Calculated properties

LaIBr2 in Cmc21, +1% uniaxial strain along [100] by HSE06+D3(BJ) -> lowest optical phonon at the zone centre (negative if imaginary) 51.38 cm⁻¹
ZnBiS2I in C2/m by GGA-PBEsol (remark: doubtful: two programs disagree under PBEsol) -> mean electron effective mass 0.61 m_e
Cu3Sn2Pb in No. 155 by r²SCAN (remark: without LO-TO splitting) -> highest zone-center phonon frequency 210 cm-1
In4GaAsSb4 in No. 44, +2.4% biaxial strain in the (001) plane, other dimensions held by PET-OMat-S (machine-learned potential) (remark: without LO-TO splitting) -> highest zone-center phonon frequency 183 cm-1
CuNbO3 in No. 12, +2.4% biaxial strain in the (001) plane, other dimensions held by HSE -> calculated smallest direct gap 2.146 eV; vs measured: unstrained CuNbO3 (C2/m): smallest direct gap = 2.09 eV (powder, diffuse reflectance)
Ti2VIr2CuGa2 in No. 115 by MACE-MPA-0 (machine-learned potential) -> shear modulus (Hill average) 72.36 GPa, Young's modulus (Hill average) 192.5 GPa, elastic constant C11 303.8 GPa, elastic constant C12 99.72 GPa, elastic constant C13 163.6 GPa, elastic constant C33 237.3 GPa
Ta2W2Ru in No. 139 by DFT-LDA -> density of states within about 0.2 eV of the Fermi level 0.782 states/eV per atom
Ba2SrNa in Pmmm by PET-MAD-S 1.6 (machine-learned potential) (remark: doubtful: it relaxed to a cell whose proportions differ from the given one's by over 8%) -> volume 54.9 Å³/atom